[DFT (PBEsol)] Sr2NiWO6 (space group I4/m): calculated band gap = 0.68 eV [measured: band gap = 3.17 eV (powder, diffuse reflectance)]
[CHGNet 0.3.0 (machine-learned potential)] lanthanum zinc titanate (space group R-3), -3% biaxial strain in the (0001) plane, other dimensions held: energy relative to the unstrained cell = 26.43 meV/atom, mean in-plane stress, positive in tension = -12.17 GPa
[DFT (PBE)] zirconium vanadium boride (Zr3VB4) (space group Pm): mean distance from the Zr site to its 7 nearest neighbours = 2.559 Å
[r2SCAN meta-GGA] Pt2Ir2SiGe3 (space group Pm): density = 13.51 g/cm³, mean distance to the nearest neighbour = 2.449 Å, lattice constant a = 5.517 Å, lattice constant b = 3.653 Å, lattice constant c = 6.222 Å, β of the conventional cell = 90.48 °
[DFT (PBEsol)] pre-perovskite PbTiO3 (space group I4/m), +1% biaxial strain in the (001) plane: calculated smallest direct gap = 2.221 eV
[PBE+U] sodium lanthanum vanadium oxide (Na2La2V3O10) (space group I4/mmm): magnetic moment = 0.18 μB/atom
[DFT (PBE)] zinc-blende AlAs (space group F-43m), -4.5% biaxial strain in the (110) plane (remark: without LO-TO splitting): highest zone-center phonon = 376 cm-1 [measured: unstrained AlAs (zinc blende, F-43m): highest zone-centre phonon = 363 cm⁻¹ (Raman)]
[MACE-MPA-0 (machine-learned potential)] indium gallium oxide (InGaO3) (space group R3m): formation energy = -1.46 eV/atom
[PBE+D3(BJ)] tungsten triselenide (space group P4/mbm), +1.5% biaxial strain in the (001) plane, other dimensions held: mean distance to the nearest neighbour = 2.310 Å, shortest distance from Se to its first shell of neighbours = 2.267 Å, longest distance from Se to its first shell of neighbours = 2.437 Å
[non-SCC DFTB (tight binding)] 4H-carborundum, +1.5% biaxial strain in the (0001) plane: lowest optical phonon at the zone centre (negative if imaginary) = 196.2 cm⁻¹
[DFT (PBEsol)] indium gallium aluminum oxide (In2GaAlO6) (space group R3) (remark: without LO-TO splitting): highest zone-center phonon = 645 cm-1
[BLYP] Mg2TeS (space group P-4m2): volume = 29.2 Å³/atom